NiClBr, two-dimensional structure, bilayer, parallel stacking, Cl over Ni by MACE-MPA-0+D3(BJ) (machine-learned potential) → adhesion energy between the two layers 0.224 J/m2
SnS2, sheet by r2SCAN+D3(BJ) (remark: doubtful: it includes the strain energy of another functional's geometry) → E_f -0.54 eV atom⁻¹
gallium telluride, two-dimensional structure, 2L, θ = 0°, Te-over-hollow registry by LDA → calculated band gap 0.74 eV
WSSe (P-6m2) by PBE+D3(BJ) (remark: doubtful) → orientationally averaged electronic relative permittivity εr,∞ 12.54, static refractive index n(0) averaged over directions 3.541
gallium selenide, two-dimensional structure, 180°-twisted bilayer with Se in the hollow position by HSEsol → calculated band gap 2.22 eV
Cu2ScGaO4 (P-6m2), m/n superlattice, m = 2, n = 2 by PBEsol → cell volume per atom 11.7 Å^3/atom
CdHgZnSe3 (P3m1) by PBE0 → calculated band gap 1.61 eV
Pb2CSi (R3m) by r2SCAN → density of states within about 0.4 eV of the Fermi energy 0.206 states/eV per atom
ScAg2Al (Fm-3m) by PET-OMAD-S (machine-learned potential) → E_f -0.36 eV atom⁻¹
zirconium nitride bromide, two-dimensional structure, two monolayers stacked with a 180° twist, bromine above nitrogen by LDA → VBM depth below vacuum 6.43 eV
gallium(II) sulfide, two-dimensional structure, double layer, interlayer rotation 180°, S–S eclipsed across the interface by PBE+D3(BJ) → adhesion energy between the two layers 0.195 J/m2
magnesium chloride, two-dimensional structure by HSEsol → VBM depth below vacuum 9.23 eV
V6NiSi (Pm-3), 1 + 1 superlattice by PBE → largest local spin magnetic moment μ_spin 0.229 μB
SnBiSbTe4, two-dimensional structure, bilayer, parallel stacking, Te over Bi by PW91 (remark: doubtful) → electron affinity (EA) 4.11 eV
BiSbSe2Te, sheet, two layers, turned 180°, Se over Se by PBE+D3 → VBM depth below vacuum 5.41 eV
bismuth telluride, two-dimensional structure, double layer, interlayer rotation 180°, Te–Te eclipsed across the interface by RPBE+D3 → VBM depth below vacuum 5.21 eV
HfMoCN (P3m1), m/n superlattice, m = 1, n = 1 by PBE → density 10.80 g cm⁻³, average nearest-neighbor distance ⟨dNN⟩ 2.229 Å, a 3.065 Å, c-axis lattice parameter 5.674 Å, mean nearest-neighbour (NN) distance of nitrogen for a coordination number of 6 2.274 Å, mean nearest-neighbour (NN) distance of carbon for a coordination number of 6 2.264 Å
BaSrTi2O6 (P4/mmm), 1 + 1 superlattice by rigid-ion Morse (force field) → cell volume per atom 12.4 Å^3/atom
YNiC2 (Amm2) by PBE → density 5.817 g cm⁻³, average nearest-neighbor distance ⟨dNN⟩ 1.830 Å, a 3.614 Å, unit-cell edge length b 4.516 Å, c-axis lattice parameter 6.003 Å, mean nearest-neighbour (NN) distance of yttrium for a coordination number of 14 2.790 Å [measured: a = 3.573, b = 4.508, c = 6.035 Å (orthorhombic CeNiC2-type, Amm2 setting, powder XRD, on the paper's own axes)]
orthorhombic calcium chloride (Pnnm) by r2SCAN (remark: doubtful) → hole effective mass (harmonic mean over directions) 3.625 mₑ
TiWCo4Al2 (P4/mmm), m/n superlattice, m = 2, n = 2 by PW91 (remark: doubtful: it includes the strain energy of another functional's geometry) → E_f -0.32 eV atom⁻¹
TiMoSiGe (P-6m2), m/n superlattice, m = 2, n = 2 by r2SCAN → cell volume per atom 15.4 Å^3/atom
ordered Ti2PI0.5Br0.5 (P-6m2), m/n superlattice, m = 2, n = 2 by revTPSS → cell volume per atom 17.4 Å^3/atom
ordered Cs0.25K0.25Na0.5Au (Pmmm), m/n superlattice, m = 1, n = 1 by PBEsol → density of states within about 0.4 eV of the Fermi energy 0.144 states/eV per atom